Computed values

compound & symmetry & case & method & result & experiment \\
\hline
rhombohedral As$_3$Ga$_5$Sb$_2$ & R3m & - & PET-MAD-S 1.6+D3(BJ) (machine-learned potential) & wavenumber of the lowest-lying optical phonon at the Brillouin zone centre (negative if imaginary) 38.00 cm^-1 & - \\
orthorhombic AuS$_3$SrY & Cmcm & - & HSE06 & a 4.009 angstrom; unit-cell edge length b 13.26 angstrom; c 10.31 angstrom; density ρ 5.689 g/cc; mean nearest-neighbour distance 2.614 angstrom & - \\
tetragonal Mo$_3$Ru & P4/mmm & - & HSE06 & density of electronic states g(E) within roughly 0.2 eV on either side of the Fermi level 0.974 states/eV per atom; mean Fermi speed 4.052 10⁵ m/s & - \\
cubic KNa$_3$S$_4$Ti & P$\bar{4}$3m & - & PET-MAD-S 1.6+D3(BJ) (machine-learned potential) & wavenumber of the lowest-lying optical phonon at the Brillouin zone centre (negative if imaginary) 48.13 cm^-1 & - \\
orthorhombic O$_3$Sr$_2$Zn & Imm2 & - & r2SCAN & formation enthalpy -2.5 eV per atom & - \\
monoclinic BiCaSe$_3$ & C2/m & at the lattice parameters of BaBiSe$_3$ & HSE06 & calculated lowest direct band-gap energy E$_{dir}$ 1.679 eV & - \\
WMo3 & C2/m & - & LDA & density of electronic states g(E) within roughly 0.4 eV on either side of the Fermi level 0.636 states/eV per atom & - \\
MoSi2-type PdZr$_2$ & - & - & r2SCAN+SOC & volume 20 A^3/atom & volume 19.87 Å³/atom (diffraction) \\